First-principles data

When neutral C in an interstitial position in orthorhombic IrRh2Al3 (Cmmm) (24-atom cell, from the pure elements) is calculated with MACE-MPA-0 (machine-learned potential), the energy of formation is 4.06 eV.
When the (100) surface of tetragonal AuCuAl4 (I422) (6.1 Å film) is calculated with DFT-PBE, the D(E) averaged from about 0.2 eV below to about 0.2 eV above E_F is 0.458 states/eV per atom.
We ran DFT (LDA) on the (11-20) surface of ScZnAlO4 (R3m) (8.0 Å film) and found that its surface energy per unit area is 1.44 J/m².
When a (10-10) film of TiS (about 8 Å thick) is calculated with RPBE, the work function is 3.75 eV.
We ran DFT-PBEsol on L12 AuCu3 and found that its average volume per atom is 12.8 Å³ per atom. Experimentally, it has a volume of 13.08 Å³/atom (diffraction).
When a slab model of the (001) surface of CoAl5 (about 13 Å thick ({111} on the underlying cubic axes), with In for the outermost Al) is calculated with DFT (r2SCAN), the work function is 4.04 eV.
When the (11-20) surface of trigonal InAl2BP4 (P3m1) (9.4 Å film) is calculated with PBE0@PBE, the calculated direct band gap is 2.388 eV.
When the (110) surface of tetragonal K2RbCl3 (I4/mmm) (6.3 Å film) is calculated with HSE06@PBE, the calculated band-gap energy is 6.10 eV.
We ran rVV10 on Co-site Ni (site 3 of 3) in hexagonal FeCo5 (P-6m2) (20% Ni) and found that its D(E) averaged from about 0.4 eV below to about 0.4 eV above E_F is 1.130 states/eV per atom, its spin polarization near the Fermi level is -51.25 %, its net μ_spin per cell is 9.443 Bohr magnetons and its largest atomic spin magnetic moment is 2.353 Bohr magnetons.
When CuAl3 (P4/mmm) is calculated with DFT-PBE (remark: doubtful: the k-mesh, or the interpolation on it, may be too coarse), the D(E) averaged from about 0.2 eV below to about 0.2 eV above E_F is 0.293 states/eV per atom.
When orthorhombic PbF2 is calculated with DFT-PBEsol, the average volume per atom is 15.7 Å³ per atom. In experiments on it, the volume is 15.91 Å³/atom (diffraction).
We ran PBE+D3 on the (001) surface of rock-salt InN (Fm-3m) (9.4 Å film) (remark: doubtful: it includes the strain energy of another functional's geometry) and found that its surface energy per unit area is 1.16 J/m².
When Li (Im-3m) is calculated with SevenNet-0 (machine-learned potential), the average volume per atom is 20.1 Å³ per atom. Measurements on Li (Im-3m) find a volume of 21.61 Å³/atom (293 K, diffraction).
When a (110) film of CdSe (about 9 Å thick, with S for the outermost Se) is calculated with HSE06@PBE, the electron affinity (EA) is 4.36 eV.
When Fe substituting for Ga (site 2 of 2) in InGa2Al2As5 (Imm2) (1 in 6) is calculated with PET-OMat-S (machine-learned potential), the ΔE_sub is 1.76 eV.
When the (010) surface of orthorhombic W3SiGe5 (Fmm2) (14.1 Å film) is calculated with MACE-MPA-0 (machine-learned potential), the surface energy per unit area is 1.21 J/m².
We ran DFT-PBEsol on a sheet of PbTiCl6 (R3) (2 layers) (remark: doubtful: the cells may differ in a second way, such as a distortion that only some of them made, so their differences needn't come from the stated change) and found that its ionisation energy is 7.67 eV.
We ran DFT-PBEsol on the neutral Bi vacancy (next to 2 Se and 4 Te) in a sheet of Bi2Sb2SeTe5 (20-atom cell, from the pure elements) and found that its energy of formation is 2.40 eV.
We ran r2SCAN+rVV10 on Cd-site In in tetragonal Cd2TeSe (P-4m2) (1 in 16) (remark: doubtful) and found that its ΔE_sub is 0.83 eV.
When Rh-site In in rutile RhO2 (1 in 8) is calculated with DFT (r2SCAN) (remark: doubtful), the ΔE_sub is -0.56 eV.
We ran DFT-PBE on a slab model of the (111) surface of NiSi2 (about 9 Å thick, with Cu for the outermost Si) and found that its D(E) averaged from about 0.2 eV below to about 0.2 eV above E_F is 0.379 states/eV per atom.
We ran DFT-PBEsol on Pb substituting for In in In3GaN4 (P-43m) (1 in 12) and found that its cell length a is 4.877 Å, its doped-site bond distance d_avg, averaged over the 4 nearest neighbours is 2.211 Å and its ΔV/V (per-atom volumes) is 1.289 %.
When Pd-site Ag in monoclinic Sr2Pd2In (C2/c) (8.33% Ag) is calculated with DFT-PBE, the cell length a is 10.63 Å, the b lattice parameter is 6.112 Å, the lattice constant c is 8.433 Å, the doped-site bond distance d_avg, averaged over the 3 nearest neighbours is 2.863 Å and the ΔV/V (per-atom volumes) is 0.951 %.
We ran hybrid DFT (HSE06) on O-site F (site 4 of 4) in monoclinic CuGaW2O8 (P2) (1 in 16) (remark: doubtful) and found that its calculated max. energy gap near E_F is 1.244 eV.
When the (11-20) surface of trigonal InAl2AsSb2 (P3m1) (6.6 Å film) is calculated with WC, the electron affinity (EA) is 4.74 eV.
When orthorhombic Mg6Zn5In (Imm2) is calculated with PET-MAD-S 1.6 (machine-learned potential) (remark: doubtful: the cell and its end members may not have kept one structure), the ΔH_mix relative to MgIn (P-6m2) and MgZn (P-6m2) is -15.28 meV/atom.
We ran DFT-PBE on the (11-20) surface of Sn2SeTe (R-3m) (8.6 Å film) and found that its calculated direct band gap is 0.638 eV.
When the (10-10) surface of trigonal Sc2InN3 (P-3m1) (11.1 Å film) is calculated with hybrid DFT (HSE06), the calculated direct band gap is 0.919 eV.
When monoclinic Cd3Zn3Se3Te2S (Cm) is calculated with hybrid DFT (HSE06), the calculated band-gap energy is 1.95 eV.
We ran rev-vdW-DF2 on monoclinic CsSrBr2Cl (Pm) and found that its average volume per atom is 40.3 Å³ per atom.
We ran SevenNet-l3i5+D3(BJ) (machine-learned potential) on neutral interstitial Hf in tetragonal HfO2 (P4_2/nmc) (under +3% of biaxial strain in the (001) plane, 24-atom cell, O-rich) and found that its energy of formation is 14.99 eV.
We ran SCAN on monoclinic MgZnSiO4 (C2/m) and found that its calculated band-gap energy is 3.99 eV.